Within MS2, monoclinic Sb2RuAlO6 (space group C2/m, monoclinic) is found to have a net spin moment of 0.1 μB/atom. Within GGA-PBE, triclinic TiCoLi2O4 (space group P1, triclinic) (chemically ordered, P1) (remark: not the ground state; doubtful) is found to have a net spin moment of 0.4 μB/atom. Ba4WMn3O12 (space group Im-3m) was studied in PBE+U, where its net spin moment equals 0.6 μB/atom. Within revPBE, trigonal MnAs2O6 (space group P-31m, trigonal) is found to have a net spin moment of 0.6 μB/atom. tetragonal DyAgO2 (space group I4_1/amd, tetragonal) was studied in r²SCAN, where its net spin moment equals 1.3 μB/atom. Within GGA-PBEsol, orthorhombic PdPtNi2 (space group Pmmm, orthorhombic) is found to have a net spin moment of 0.5 μB/atom. VPt2Se4Te2 (space group P-3m1) (-2% biaxial strain in the (0001) plane) was studied in GGA-PBE, where its net spin moment equals 0.2 μB/atom. MoCo2 (space group Fd-3m) (+1.5% uniaxial strain along [001]) was studied in LDA, where its net spin moment equals 0.0 μB/atom. In the lab, Fe0.5Ni0.5 (alloy, Fm-3m) shows a saturation moment per atom of 1.65 μB (magnetisation). Within GGA-PBEsol, L10 FeNi (space group P4/mmm) is found to have a net spin moment of 1.6 μB/atom. rhombohedral RhVSr3O6 (space group R-3c, rhombohedral) was studied in PBE+U, where its net spin moment equals 0.0 μB/atom. monoclinic NiCdCl4 (space group C2/m, monoclinic) (+2.4% [010] uniaxial strain) was studied in PBE0, where its net spin moment equals 0.3 μB/atom. monoclinic Ni6Pt (space group C2/m, monoclinic) (FM state) was studied in WC, where its net spin moment equals 0.6 μB/atom.